DFT results

Q: What does HSE06 hybrid DFT give for Br4 Li1 Na1 Sr1 (space group Cm) (at 2 GPa)?
A: The a is 14.63 Å, the lattice parameter b is 4.421 Å, the c-axis length is 6.587 Å, the D_calc is 3.609 g cm⁻³, the avg. NN distance rNN is 2.658 Å and the shortest bond length from Na to its first coordination sphere is 2.725 Å.

Q: What does optPBE-vdW give for GeSbS3 (space group R-3) (remark: doubtful: the reference from which the result counts may be unsound)?
A: The formation energy from the elements is -0.4 eV per atom.

Task: estimate the HSE03+SOC result for Hf2ZrTi3N6 (space group C2/m) (+1.6% uniaxial strain along [100]).
Answer: calculated bandgap energy 0.0 eV

Task: estimate the WC result for Br1 C2 N2 Rb1 (space group C2/m).
Answer: formation energy from the elements 0.1 eV per atom

Q: What does HISS give for Cu2ZnSnS4 (space group I-4)?
A: The calculated bandgap energy is 2.1 eV.

Q: What does DFT-LDA give for Cr3 Ge1 (space group Pm3̄n)?
A: The D(E) averaged from about 0.2 eV below to about 0.2 eV above EF is 0.767 states/eV per atom.

Q: What does r2SCAN meta-GGA give for TiZnAl (space group P-6m2)?
A: The calculated bandgap energy is 0.0 eV.

Task: estimate the PET-MAD-S 1.6 (machine-learned potential) result for La1 Mg2 Zn2 (space group I4/mmm).
Answer: mean atomic volume 22 A^3/atom

Task: estimate the HSE06 hybrid DFT result for Ba2 H7 Re1 (space group Cm) (+1.6% biaxial strain parallel to (001), zero out-of-plane strain).
Answer: calculated direct band gap 2.631 eV

Task: estimate the DSH result for SrSnSb2O8 (space group C2/m).
Answer: calculated bandgap energy 5.0 eV

Q: What does HSE06 hybrid DFT give for AlN (aluminum nitride) (space group Fm3̄m)?
A: The calculated direct band gap is 7.308 eV.
Experimentally, AlN (F-43m) has a smallest direct gap of 5.93 eV (film, spectroscopic ellipsometry).

Q: What does HSE06 hybrid DFT give for delafossite copper indium oxide (space group R3̄m)?
A: The calculated bandgap energy is 1.7 eV.